How well do first-principles methods describe Ba2DyBiO6 (Fm-3m)?

Lattice constant a: calculated: PBEsol 8.587 Å | lab: 8.583 Å (ordered perovskite)
Volume: calculated: r2SCAN 15.95 Å³/atom; PBEsol 15.83 Å³/atom; PET-OMat-S (machine-learned potential) 16.53 Å³/atom; PBE 16.38 Å³/atom | lab: 15.81 Å³/atom (diffraction)